Simulation summary

We ran HSE06 on a sheet of HfSTe (remark: doubtful) and found that its valence band maximum below the vacuum level is 4.73 eV. We ran PET-OMat-S (machine-learned potential) on Sn2CGe in P3m1 and found that its lowest ω_opt(Γ) (< 0 if imaginary) is 32.94 cm^-1. We ran PET-OMat-S (machine-learned potential) on Si2CGe in P-4m2 (-2% biaxial strain in the (001) plane) and found that its atomic volume is 15.0 Å³/atom. We ran PBE+D3(BJ) on Rb2FBr in No. 127 (remark: doubtful) and found that its hole eff. mass (directional harmonic avg.) is 1.123 m0. When an ultrathin sheet of germanium monosulfide (isotropic in-plane strain of +0.75%) is calculated with PBE, the calculated minimum direct energy gap is 1.973 eV. We ran HSE06@PBE on ordered Ga0.5Al0.5As0.5Sb0.5 in No. 156 (ε_biax = -1% in the (0001) plane) and found that its calculated minimum direct energy gap is 0.972 eV. When Fe6CoNi in No. 38 is calculated with vdW-DF, the DOS within ~0.2 eV of EF is 0.942 states/eV per atom, the spin polarisation in the vicinity of the Fermi level is -39.25 % and the largest on-site spin moment is 2.534 μB. When KScHf2O6 in No. 123 is calculated with PBE0, the calculated energy band gap is 4.03 eV. We ran PBEsol on 2H-silicon (+2.4% strain along [0001], no Poisson relaxation) and found that its hole eff. mass (directional harmonic avg.) is 0.258 m0, its elastic strain energy is 7.313 meV/atom and its uniaxial stress (tension positive) is 4.800 GPa. When unstrained Si (Fd-3m) is measured, the hole mass is 0.56 m_e (single value). We ran PBE on InYAl2N4 in P-42m (+1.5% biaxial strain in the (110) plane) and found that its atomic volume is 13.9 Å³/atom. When manganese gallium nitride in No. 221 (ε_biax = +1.6% in the (001) plane) is calculated with PBE, the DOS within ~0.2 eV of EF is 0.672 states/eV per atom, the spin polarisation in the vicinity of the Fermi level is -28.49 % and the largest on-site spin moment is 1.028 μB. Experiment gives unstrained Mn3GaN (cubic, Pm-3m) an ordered moment of 2.34 μB (for Mn, 4.2 K). When magnesium metagermanate in No. 12 (+1.5% strain along [100], no Poisson relaxation) is calculated with PBE, the elastic strain energy is 1.127 meV/atom and the uniaxial stress (tension positive) is 2.060 GPa. We ran PBEsol on PbSb2O6-type calcium metaantimonate ((10-10)-plane biaxial strain: +2.4%, cell clamped out of plane) and found that its average distance from each atom to its closest neighbor is 2.065 Å, its shortest O–neighbor distance in the first coordination shell is 2.017 Å and its maximum first-shell O–neighbour separation r_max is 2.031 Å. We ran r2SCAN on ReO3-type tungsten(VI) oxide (ε_biax = +1.5% in the (110) plane) (remark: doubtful) and found that its hole eff. mass (directional harmonic avg.) is 1.691 m0. When Hf2AgCd in No. 99 is calculated with PBE, the compression modulus is 96 GPa. We ran rigid-ion Morse (force field) on tetragonal perovskite BTO (uniaxial strain ∥ [001]: -0.8%) (remark: doubtful) and found that its elastic strain energy is 0.336 meV/atom and its uniaxial stress (tension positive) is -1.077 GPa. When an ultrathin sheet of NbOS is calculated with revPBE, the DOS within ~0.2 eV of EF is 1.224 states/eV per atom. We ran PBEsol on FePdB2 in No. 38 and found that its atomic volume is 9.0 Å³/atom. We ran PBE+U on Ba2Cr2SiO7 in No. 4 and found that its ΔHf is -2.79 eV per atom. We ran MACE-MPA-0 (machine-learned potential) on α-lithium antimonide (at 1.5 GPa) and found that its atomic volume is 18.8 Å³/atom. Measurements on Li3Sb (P63/mmc) at ambient pressure find a volume of 19.88 Å³/atom (diffraction). When MgZn3O4 in Amm2 (-3.6% uniaxial strain along [010], other dimensions held) is calculated with HSE06@PBE, the calculated minimum direct energy gap is 3.048 eV. Experiment gives MgZn3O4 (alloy, P63mc) a band gap of 3.83 eV (film, optical absorption). We ran PBE0@PBE on wurtzite gallium(III) arsenide and found that its calculated minimum direct energy gap is 1.482 eV. In experiments on GaAs (F-43m), the band gap is 1.42 eV (300 K, bulk). We ran LDA on ordered Mg0.5Zn0.5Se in No. 166 (at 1 GPa) and found that its atomic volume is 18.4 Å³/atom. We ran LAK on MgMnF4 in No. 65 and found that its total magnetic moment per atom is 0.83 Bohr magnetons per atom. We ran LDA on Ag3Sn in No. 221 and found that its atomic volume is 17.6 Å³/atom. Experimentally, Ag3Sn (Pmmn) has a volume of 18.49 Å³/atom (diffraction). When ordered Na0.5Li2.5Bi in No. 156 is calculated with r2SCAN, the atomic volume is 22.9 Å³/atom. When ordered Hf0.5Zr0.5Sn0.5Si0.5S4 in No. 47 is calculated with MACE-MPA-0 (machine-learned potential), the atomic volume is 21.8 Å³/atom. We ran HSE06@PBE on H4NF in No. 186 (ε_biax = -1% in the (0001) plane) and found that its calculated minimum direct energy gap is 8.528 eV. We ran PBEsol on SrCuHfO4 in No. 107 (at 7.5 GPa) and found that its volume change is -4.417 %. When c-boron phosphide (ε_biax = -1.5% in the (111) plane) is calculated with r2SCAN, the calculated energy band gap is 1.31 eV. Measurements on unstrained BP (adamantine, F-43m) find a band gap of 2.0 eV (300 K). We ran r2SCAN+D3(BJ)-ATM on ZrGeSi2O8 in Pm and found that its atomic volume is 9.3 Å³/atom. We ran PBEsol on Ba2SnTiO6 in No. 38 (uniaxial strain ∥ [001]: +0.5%) and found that its calculated minimum direct energy gap is 2.687 eV.